DFT results

formula  space group  system  theory  remark  top optical phonon [cm⁻¹]  expt.
MnCoNi<sub>6</sub>  P4/mmm  -  MEAM (force field)  without LO-TO splitting  317  -
K<sub>2</sub>ZnH<sub>2</sub>Br<sub>2</sub>  P4/mmm  -  MACE-MPA-0+D3(BJ) (machine-learned potential)  without LO-TO splitting  931  -
PbHgS2  P3m1  -  rVV10  without LO-TO splitting  255  -
ordered Sn<sub>0.5</sub>Ge<sub>0.5</sub>O<sub>2</sub>  Cmmm  +1.5% uniaxial strain along [010], other dimensions held  PET-MAD-S 1.6 (machine-learned potential)  without LO-TO splitting  784  -
ordered Ge<sub>0.75</sub>Si<sub>0.25</sub>  C2/m  -  Tersoff (force field)  without LO-TO splitting  490  -
Mg3SSeTe  P3m1  -  PBEsol  without LO-TO splitting  351  -
CdP<sub>2</sub>  Pna2<sub>1</sub>  -  PBE  without LO-TO splitting  447  CdP2 (P43212): highest zone-centre phonon 465.7 cm⁻¹ (single crystal, infrared reflectance)
TiGeO<sub>4</sub>  F-43m  at 3 GPa  BLYP  without LO-TO splitting  1021  -
Rh<sub>2</sub>CoNiAl<sub>4</sub>  P4/mmm  -  PET-OMat-S (machine-learned potential)  without LO-TO splitting  416  -
TaSiC<sub>2</sub>  Pm  -  PET-OMat-S (machine-learned potential)  without LO-TO splitting  780  -
rock-salt TiC  -  -  GFN1-xTB (tight binding)  without LO-TO splitting  381  -
anatase TiO2  I41/amd  -  PBE  without LO-TO splitting  600  highest zone-centre phonon 639 cm⁻¹ (anatase, powder, Raman)